Simulation summary

compound & symmetry & expt. & functional & isotropic Eliashberg T$_c$ (r2SCAN) [K] \\
\hline
MgAl$_2$B$_4$ & Immm & - & isotropic Eliashberg theory in r2SCAN & 0.0 \\
CeIrPt4Si & P4/mmm & - & isotropic Eliashberg theory in r2SCAN & 0.0 \\
LaCuAl$_4$Si$_2$ & P4/mmm & - & isotropic Eliashberg theory in r2SCAN & 1.9 \\
MoSi2-type HfPd$_2$ & - & - & isotropic Eliashberg theory in r2SCAN & 0.0 \\
Mg2AlB6 & P6/mmm & - & isotropic Eliashberg theory in r2SCAN & 1.7 \\
YBeCl & P-3m1 & - & isotropic Eliashberg theory in r2SCAN & 2.3 \\
Li$_2$Pd$_3$H$_3$ & I4/mmm & - & isotropic Eliashberg theory in r2SCAN & 2.9 \\
RbPtTl & P4/nmm & - & isotropic Eliashberg theory in r2SCAN & 0.0 \\
ZrTi$_2$Tc$_2$ & I4/mmm & - & isotropic Eliashberg theory in r2SCAN & 2.2 \\
PdCuH & P4/mmm & - & isotropic Eliashberg theory in r2SCAN & 0.6 \\
β-ThSi$_2$ & - & superconducting temperature = 2.41 K (β, C32) & isotropic Eliashberg theory in r2SCAN & 0.5 \\
Pt$_2$HgCd & P4/mmm & - & isotropic Eliashberg theory in r2SCAN & 0.0 \\
RuIrB$_4$ & Pmm2 & - & isotropic Eliashberg theory in r2SCAN & 23.2 \\
B2 TiFe & - & - & isotropic Eliashberg theory in r2SCAN & 0.0 \\
La$_3$Mg$_2$Ag$_3$Cd & Amm2 & - & isotropic Eliashberg theory in r2SCAN & 2.4 \\
SrPtAl & P4/nmm & - & isotropic Eliashberg theory in r2SCAN & 0.3 \\
L12 ScAl3 & Pm-3m & - & isotropic Eliashberg theory in r2SCAN & 0.0 \\
Tc2RhSi2 & I4/mmm & - & isotropic Eliashberg theory in r2SCAN & 7.6 \\
Hf$_6$RuSb$_2$ & P-62m & - & isotropic Eliashberg theory in r2SCAN & 3.0 \\
Ba$_3$Au$_2$ & P4/mbm & - & isotropic Eliashberg theory in r2SCAN & 0.0 \\
KW$_2$O$_6$ & Fm-3m & - & isotropic Eliashberg theory in r2SCAN & 0.0 \\
NaPtH$_3$ & Pm-3m & - & isotropic Eliashberg theory in r2SCAN & 0.0 \\
Zr6RuBiSe & P-6 & - & isotropic Eliashberg theory in r2SCAN & 2.4 \\
Th$_2$SnPo & R-3m & - & isotropic Eliashberg theory in r2SCAN & 0.0 \\
CaBeSi & P-6m2 & - & isotropic Eliashberg theory in r2SCAN & 0.5 \\
ZrTiAs & I4/mmm & - & isotropic Eliashberg theory in r2SCAN & 0.0 \\
rock salt TaC & - & superconducting temperature = 10.3 K (by magnetic susceptibility, on a powder) & isotropic Eliashberg theory in r2SCAN & 11.4 \\
YNb4TcOs4 & P4/mmm & - & isotropic Eliashberg theory in r2SCAN & 1.9 \\
LuYAg2 & Fm-3m & - & isotropic Eliashberg theory in r2SCAN & 0.0 \\
YScB$_4$ & P6/mmm & - & isotropic Eliashberg theory in r2SCAN & 0.4 \\
PtPb & P6$_3$/mmc & - & isotropic Eliashberg theory in r2SCAN & 2.5 \\
CaPdGeSi2 & I4mm & - & isotropic Eliashberg theory in r2SCAN & 4.1 \\